DFT results

We ran HSE06 on trifluoroborane (#92) and found that its computed VBM–CBM gap is 10.87 eV.
When As2CdLaLi (#156) is calculated with HSE06, the computed VBM–CBM gap is 1.28 eV.
In the lab, K2Cd3Te4 (phase not stated) shows a band gap of 2.26 eV. When K2Cd3Te4 (P42/nnm) is calculated with r2SCAN+rVV10, the computed VBM–CBM gap is 1.64 eV.
When AsFeSb (#10) is calculated with r2SCAN, the computed VBM–CBM gap is 0.00 eV.
When Ag6Ca2Zn11 (#166) is calculated with r2SCAN, the computed VBM–CBM gap is 0.00 eV.
When BiClO2Sr (Cmcm) is measured, the band gap is 3.5 eV (powder). We ran G0W0 with spin-orbit coupling on BiClO2Sr (#63) and found that its computed VBM–CBM gap is 4.96 eV.
When BiEuIr (#62) is calculated with PBE, the computed VBM–CBM gap is 0.00 eV.
When ordered Cs0.25K0.75Sn (#63) is calculated with r2SCAN, the computed VBM–CBM gap is 0.93 eV.
When BHfRh3 (#221) is calculated with r2SCAN, the computed VBM–CBM gap is 0.00 eV.
When Br5Rh2Te (#2) is calculated with HSE06, the computed VBM–CBM gap is 1.76 eV.
When MnF2 (P42/mnm) is measured, the band gap is 9.0 eV (rutile). When rutile MnF2 (P42/mnm) is calculated with HSE06, the computed VBM–CBM gap is 4.81 eV.
We ran HSE06 on calcium tungsten oxide (#141) and found that its computed VBM–CBM gap is 6.12 eV.
When Na4CoO4 (Cmcm) is calculated with r2SCAN+U, the computed VBM–CBM gap is 2.04 eV.
When sodium metaborate dihydrate (#88) is calculated with HSE06, the computed VBM–CBM gap is 7.55 eV.
When lithium triborate (#33) is calculated with r2SCAN, the computed VBM–CBM gap is 8.63 eV.
When AgCl2InO (#63) is calculated with r2SCAN+rVV10, the computed VBM–CBM gap is 0.00 eV.
When AuCsSb (#12) is calculated with HSE06 with spin-orbit coupling, the computed VBM–CBM gap is 0.24 eV.
We ran HSE06 on thallium(I) selenate (#164) and found that its computed VBM–CBM gap is 4.03 eV.
We ran HSE06 with spin-orbit coupling on GeSb4Se4 (#164) and found that its computed VBM–CBM gap is 0.20 eV.
We ran PBE on Ag2Bi6S5Te5 (#6) and found that its computed VBM–CBM gap is 0.29 eV.
We ran HSE06 on F8SnV (#44) and found that its computed VBM–CBM gap is 3.65 eV.
When cadmium chloride hydroxide (#186) is calculated with r2SCAN+rVV10, the computed VBM–CBM gap is 3.09 eV.
When AgAsBrP3 (#4) is calculated with HSE06, the computed VBM–CBM gap is 1.10 eV.
When AgTe2Tm (#164) is calculated with HSEsol (remark: 4f levels left out), the computed VBM–CBM gap is 1.07 eV.
We ran r2SCANh on La3B2N4 (Immm) and found that its computed VBM–CBM gap is 0.00 eV.
We ran r2SCAN+rVV10 on As2Au3CsK (#164) and found that its computed VBM–CBM gap is 0.66 eV.
We ran r2SCAN+U on Cr3MoO8 (#65) and found that its computed VBM–CBM gap is 0.00 eV.
We ran HSE06 on cesium tungstate (#227) and found that its computed VBM–CBM gap is 5.21 eV.
Experimentally, GeSe (Pnma) has a band gap of 1.08 eV (powder, optical reflectance). When orthorhombic germanium monoselenide is calculated with HSE06, the computed VBM–CBM gap is 0.75 eV.
When manganese orthoborate (#12) is calculated with r2SCAN+U, the computed VBM–CBM gap is 2.85 eV.
We ran r2SCAN on Cu5Al (P-62m) and found that its computed VBM–CBM gap is 0.00 eV.
We ran HSE06 on Mg3WN4 (P-43m) and found that its computed VBM–CBM gap is 3.85 eV.